MgSc<sub>2</sub>O<sub>4</sub> (Fd-3m, cubic) | DFT-PBEsol | computed smallest direct gap: 3.886 eV
ZnF2 (Fm-3m) | GW (G0W0@PBE) | computed smallest direct gap: 7.295 eV; vs experiment: ZnF2 (P42/mnm): band gap 7.0 eV
In<sub>2</sub>AlP<sub>3</sub> (P3m1, trigonal) | HSE06@PBE | computed smallest direct gap: 1.770 eV
CdPbI4 (R-3m) | DFT (LDA) | computed smallest direct gap: 1.983 eV
SbBr<sub>3</sub> (antimony tribromide) (C2/m, monoclinic), -0.8% uniaxial strain along [100] | HSE06@PBE | computed smallest direct gap: 2.856 eV
Ge<sub>3</sub>SiO<sub>8</sub> (P2, monoclinic) | PBE0@PBE | computed smallest direct gap: 5.268 eV
Hg2Cd2S3Se (P3m1), -1.5% biaxial strain in the (11-20) plane, other dimensions held | DFT (LDA) (remark: doubtful: the gap is so narrow that the bands may be crossed or inverted) | computed smallest direct gap: 0.044 eV
Sn2GeSiO8 (Pmmm), +3% shear strain between [010] and [100] | PBE0 | computed smallest direct gap: 3.686 eV
LiMgAlF6 (P312) | r2SCAN+D3(BJ) | computed smallest direct gap: 8.826 eV
LaScO<sub>3</sub> (lanthanum scandate) (P3m1, trigonal) | GW (G0W0@PBE) | computed smallest direct gap: 5.495 eV; vs experiment: LaScO3 (Pnma): band gap 6.0 eV (onset of optical conductivity)
MgSiN2 (R3m), +3% biaxial strain in the (0001) plane, other dimensions held | DFT-PBE | computed smallest direct gap: 1.097 eV; vs experiment: MgSiN2 (Pna21): smallest direct gap 6.35 eV (film, optical transmittance)
wurtzite silicon carbide, -1.5% uniaxial strain along [0001], other dimensions held | GW (G0W0@PBE) | computed smallest direct gap: 4.858 eV; vs experiment: unstrained SiC (3C, F-43m): smallest direct gap 6.0 eV (298 K)
Ga2TeSe (P-3m1) | DFT (LDA) | computed smallest direct gap: 0.260 eV; vs experiment: GaTe0.5Se0.5 (alloy, monoclinic, C2/m): band gap 1.8 eV (nanostructure, photoluminescence)
WZ indium phosphide, +3.6% uniaxial strain along [0001] | RPBE | computed smallest direct gap: 0.558 eV; vs experiment: InP (P63mc): band gap 1.42 eV (nanostructure, 300 K, photoluminescence)
Al2SeS (P-6m2), -2.4% biaxial strain in the (0001) plane | PBE+D3+SOC | computed smallest direct gap: 2.383 eV
InAlO3 (R32), -0.5% biaxial strain in the (0001) plane | DFT-PBE | computed smallest direct gap: 2.967 eV